First-principles data

Formula & Space group & Case & Method & Remark & Formation energy [eV atom⁻¹] & expt. \\
\hline
LaRuNiAs2 & P4/nmm & - & PET-OMat-S (machine-learned potential) & - & -0.84 & - \\
Sn2SiGeO6 & C2/m & - & rev-vdW-DF2 & - & -1.78 & - \\
AgAuLiPO$_{4}$ & I-4 & - & RPA@r²SCAN & - & -1.47 & - \\
RuRhNi2Cu8 & I4/mmm & - & WC & doubtful: it includes the strain energy of another functional's geometry & 0.12 & - \\
BaAg2O2 & I41/amd & - & MACE-MPA-0 (machine-learned potential) & - & -1.23 & - \\
MgHg4SeTe4 & Imm2 & - & PET-MAD-S 1.6 (machine-learned potential) & - & -0.42 & - \\
Rb$_{6}$AsBi & P-6m2 & - & SCAN+rVV10 & - & -0.39 & - \\
NaZrS$_{2}$ & R-3m & - & r²SCAN & - & -1.77 & - \\
NiCuTe & F-43m & - & HSE & doubtful: it includes the strain energy of another functional's geometry & -0.18 & - \\
Sn3Bi6SbAs2 & C2/m & - & GGA-PBEsol & - & 0.06 & - \\
HfPtSe2Te2 & Cm & - & HSE06+D3(BJ) & doubtful: it includes the strain energy of another functional's geometry & -0.80 & - \\
SrYAuSe3 & Cmcm & - & GGA-PBEsol & - & -1.49 & - \\
Ba2Ag6In & P-3m1 & - & HSE & doubtful: it includes the strain energy of another functional's geometry & -0.20 & - \\
Ni$_{3}$AlAg$_{2}$Cu$_{9}$ & Cm & - & PET-OMat-S (machine-learned potential) & - & 0.03 & - \\
GdNiGa & P-62m & - & SevenNet-0 (machine-learned potential) & - & -0.64 & - \\
InGa$_{4}$NAs$_{4}$ & R3m & - & r²SCAN+D3(BJ) & - & -0.34 & - \\
Al$_{3}$In$_{2}$GaP$_{4}$As$_{2}$ & Cm & - & HSE & - & -0.53 & - \\
barium yttrium tantalate (Ba$_{2}$YTaO$_{6}$) & I4/m & - & HSE & - & -3.34 & - \\
CuCd2GaS4 & I-42m & - & r²SCAN & - & -0.73 & - \\
vanadium(III) chloride (VCl$_{3}$) & C2/m & - & r²SCAN+D3(BJ) & - & -1.66 & VCl3 (R-3): formation enthalpy -580.8 kJ/mol (298 K, standard value quoted from the CRC Handbook) \\
CaRu$_{2}$Ga$_{3}$ & Cmcm & - & r²SCAN+SOC & doubtful: it includes the strain energy of another functional's geometry & -0.43 & - \\
InGa$_{2}$Te$_{2}$Se & Cm & 2D sheet, 1 layer & r²SCAN+D3(BJ) & - & -0.42 & - \\
CsRb$_{2}$MgBr$_{5}$ & Immm & - & GGA-PBEsol & - & -1.82 & - \\
La$_{2}$Zn$_{2}$CdGa$_{2}$ & C2/m & - & HSE & - & -0.53 & - \\
ordered Ba$_{0.8}$Sr$_{0.2}$Zn & P4/mmm & - & r²SCAN & - & -0.16 & - \\
TiPd$_{4}$Al$_{3}$ & R-3m & - & HSE & doubtful: it includes the strain energy of another functional's geometry & -0.95 & - \\
MnFeS$_{2}$ & P-4m2 & 2D sheet, 1 layer & MACE-MPA-0 (machine-learned potential) & doubtful: it includes the strain energy of another functional's geometry & -0.51 & - \\
SrHgPb & P6$_{3}$mc & - & GGA-PBEsol & - & -0.54 & - \\
Rb$_{4}$Mg$_{4}$Bi$_{3}$As & I4mm & - & SCAN+rVV10 & doubtful: it includes the strain energy of another functional's geometry & -0.61 & - \\
SrCa$_{3}$Ir$_{2}$Au$_{2}$In$_{8}$ & Cm & - & r²SCAN+SOC & doubtful: it includes the strain energy of another functional's geometry & -0.60 & - \\
TaWAu & P4/nmm & - & OFR2 & doubtful: it includes the strain energy of another functional's geometry & -0.04 & - \\
Y$_{3}$Rh$_{2}$PdIn$_{3}$ & P-62m & - & PET-MAD-S 1.6 (machine-learned potential) & - & -0.86 & - \\